Within MS2, the (0001) facet of hexagonal close-packed Lu (8.2 Å film) is found to have a work function of 3.5 eV. In experiments on Lu (P63/mmc), the work function is 3.3 eV (experimental value quoted from Michaelson's 1977 compilation).
Within PBEsol, the (001) facet of CaBi2 (Cmcm) (4.5 Å film) is found to have a surface energy of 0.6 J/m2.
Al2PAs (R3m) was studied in r2SCAN, where its electron effective mass equals 0.32 m_e.
Within LDA, the (001) facet of rocksalt LiF (5.9 Å film) is found to have a mean distance to the nearest neighbour of 1.933 Å, a distance between the film's outermost nuclei of 3.939 Å and a shortest distance between two atoms of 1.914 Å.
Within PBE, the (110) facet of Ti2HfCN2 (I4/mmm) (8.9 Å film) is found to have a work function of 3.0 eV.
Within PET-MAD-S 1.6 (machine-learned potential), NbRu2Al (P4/mmm) (remark: without LO-TO splitting) is found to have a highest zone-center phonon of 370 cm-1.
LiCaMg3B3N6 (R-3m) was studied in r2SCAN, where its highest zone-centre vibration of the computed cell equals 1851 cm⁻¹.
Within PET-OMat-S+D3(BJ) (machine-learned potential), Sc3Al2N5 (Immm) is found to have a formation energy of -1.8 eV/atom.
Ta3NbCr2N6 (P3) was studied in PBEsol, where its density of states within about 0.4 eV of the Fermi level equals 0.388 states/eV per atom, its spin polarisation near the Fermi level equals 55.70 % and its energy of mixing from TaNbN2 and TaCrN2 in the P-6 structure equals -1.083 meV/atom.
The (0001) facet of alpha-Ga2O3 (R-3c) (6.7 Å film) was studied in PBE, where its surface energy equals 0.9 J/m2.
Within PBEsol, Li incorporated on the Cu sublattice in S-MgCuAl2 (12.5% Li) is found to have a density of states within about 0.4 eV of the Fermi level of 0.277 states/eV per atom.
A neutral interstitial H atom in Si3C (Imm2) (40-atom cell, Si-rich) was studied in r2SCAN, where its formation energy equals 0.9 eV.